First-principles data

Compound & Symmetry & Functional & Remark & Mean atomic volume [Å³/atom] & lab value \\
\hline
tetragonal Zr4Si4Te2SeS & I4mm & DFT (r2SCAN) & - & 20.5 & - \\
orthorhombic NbTa2NiAl8 & Fmmm & SevenNet-0 (machine-learned potential) & - & 15.7 & - \\
MgZr3 & Fmmm & DFT (PBEsol) & - & 21.6 & - \\
orthorhombic ZnTe & Pmmn & bond-order (force field) & doubtful: it relaxed to a cell whose proportions differ from the given one's by over 8% & 30.8 & ZnTe (F-43m): volume = 28.22 Å³/atom (diffraction) \\
tetragonal NiAl2 & I4/mmm & PET-MAD-S 1.6 (machine-learned potential) & - & 15.0 & - \\
hexagonal Hf4InC2Sb & P-6m2 & DFT (PBEsol) & - & 17.1 & - \\
monoclinic Ba4CuAu2Zn & Cm & DFT (PBEsol) & - & 32.5 & - \\
L10 PdHg & - & DFT (r2SCAN) & - & 17.7 & volume = 16.95 Å³/atom (diffraction) \\
trigonal Ba3MnSb2O6 & P-3m1 & CHGNet 0.3.0 (machine-learned potential) & - & 19.2 & - \\
NiTa2S6 & C2/m & rVV10 & - & 19.5 & - \\
NbMo3 & R-3m & DFT (PBEsol) & - & 15.8 & - \\
Ni2Pd2Au3In2 & Cm & DFT (r2SCAN) & - & 15.9 & - \\
tetragonal CaAg4Zn2 & I4/mmm & DFT (PBEsol) & - & 17.8 & - \\
Hf5Mn4Ru & P4/mmm & DFT (r2SCAN) & - & 17.7 & - \\
rhombohedral La3SeO3 & R-3 & SevenNet-0 (machine-learned potential) & - & 22.5 & - \\
La4CoCl5 & C2/m & DFT (PBEsol) & - & 29.2 & - \\
tetragonal Mg2YAu2 & I4/mmm & PET-OMat-S (machine-learned potential) & - & 21.7 & - \\
cubic YScZnIn & F-43m & r²SCAN+rVV10 & - & 22.3 & - \\
monoclinic Ni2Fe2Pd3 & Cm & DFT (PBEsol) & - & 12.7 & - \\
L10 FePt & P4/mmm & MACE-MPA-0 (machine-learned potential) & - & 14.1 & volume = 13.80 Å³/atom (diffraction) \\
YbZn2As2 & P-3m1 & DFT (r2SCAN) & - & 20.4 & - \\
alpha-Na2UO4 & - & DFT (PBEsol) & - & 13.8 & Na2UO4 (Pccn): volume = 14.49 Å³/atom (diffraction) \\
triclinic HfSnSe4 & P-1 & HSE06+D3(BJ) & - & 24.8 & - \\
SnPb3GeSi & Cm & DFT (PBEsol) & - & 32.6 & - \\